Simulation summary

Task: estimate the SevenNet-l3i5 (machine-learned potential) result for NbWCu2Rh2 in Imm2.
Answer: wavenumber of the lowest-lying optical phonon at the Brillouin zone centre (negative if imaginary) -53.03 cm⁻¹

Q: What does DFT (PBEsol) give for MnIn12 in Im-3 (P = 1 GPa)?
A: The reflectivity at 589 nm is 83.31 %, the refractive index at 589 nm is 1.893, the imaginary part of the refractive index at 589 nm is 6.082, the refractive index at 193 nm is 0.202 and the imaginary part of the refractive index at 193 nm is 1.900.

Task: estimate the DFT (LDA) result for InB3P3As in Cm.
Answer: calculated band gap 0.00 eV

Task: estimate the DFT (r2SCAN) result for B1 cadmium monoxide.
Answer: V/N 13.0 Å³ per atom
Experimentally, it has a volume of 12.95 Å³/atom (diffraction).

Task: estimate the AK13 result for BaSrCa2As2O in I4mm.
Answer: harmonic average of the effective mass of holes over crystal directions 0.480 m_0

Q: What does DFT (LDA) give for Au2CdPbS3Te in Cm (remark: doubtful: it includes the strain energy of another functional's geometry)?
A: The formation energy is -0.14 eV per atom.

Q: What does DFT (PBEsol) give for Fe3Al in I4/mmm (-3% biaxial strain in the (001) plane, other dimensions held)?
A: The electronic density of states near the Fermi level (within about 0.2 eV) is 1.115 states/eV per atom, the spin polarisation near the Fermi level is 0.51 %, the highest spin magnetic moment among all atomic sites is 2.154 μB and the average in-plane stress (tensile positive) is -10.86 GPa.
In the lab, unstrained Fe3Al (Fm-3m) shows an ordered moment of 2.2 μB (for Fe, Fe_I site with eight Fe neighbours, ordered compound).

Task: estimate the MACE-MPA-0 (machine-learned potential) result for Nb2Mo2Cr6CoNi in P2/m.
Answer: bulk modulus 196 GPa